First-principles data

Measurements on CsO2 (I4/mmm) find a = 6.28 Å (tetragonal, powder X-ray diffraction). tetragonal cesium superoxide [I4/mmm, no. 139] was studied in r2SCAN, where its a-axis length equals 4.407 angstrom and its unit-cell edge length c equals 7.387 angstrom.

In experiments on IrAs3 (Im-3), a = 8.467 Å (skutterudite, 298 K). skutterudite iridium triarsenide was studied in vdW-DF-cx, where its a-axis length equals 8.502 angstrom.

In experiments on SmAlO3 (Pnma), a = 5.29, b = 7.474, c = 5.291 Å (diffraction, on the paper's own axes). orthorhombic SmAlO3 (samarium aluminate) [Pnma, no. 62] was studied in BEEF-vdW, where its a-axis length equals 5.363 angstrom, its lattice constant b equals 7.557 angstrom and its unit-cell edge length c equals 5.333 angstrom.

As measured, Nb2SnC (P63/mmc) has a = 3.239, c = 13.87 Å (211 MAX phase, hexagonal, powder, 300 K, synchrotron XRD). Nb2SnC MAX phase [P63/mmc] was studied in r2SCAN, where its a-axis length equals 3.265 angstrom and its unit-cell edge length c equals 13.789 angstrom.